At the hybrid DFT (HSE06) level, Li₂SrNb₂O₇ (space group I4/mmm, no. 139) (-1% biaxial strain in the (001) plane) shows a lattice constant a of 3.898 Å, a c of 18.41 Å, a density of 4.743 g/cm³, a mean nearest-neighbour (NN) spacing of 2.018 Å, a distance from lithium to the closest atom in its first coordination shell of 2.047 Å and a longest Li bond length in the first coordination shell of 2.047 Å. Experiment gives unstrained Li2SrNb2O7 (I4/mmm) a = 3.958, c = 18.011 Å (diffraction). According to r2SCAN+D3(BJ), SO3 (space group P21/c) (+2% uniaxial strain along [001]) has a lattice constant a of 6.016 Å, a lattice parameter b of 4.038 Å, a c of 8.996 Å, a density of 2.593 g/cm³, a mean nearest-neighbour (NN) spacing of 1.458 Å and a distance from sulfur to the closest atom in its first coordination shell of 1.401 Å. When SO3 (P21/c) is measured, a = 6.2, b = 4.06, c = 9.31 Å (X-ray diffraction, on the paper's own axes). When unstrained SO3 (asbestos-like form, P21/c) is measured, the density is 2.42 g/cm³.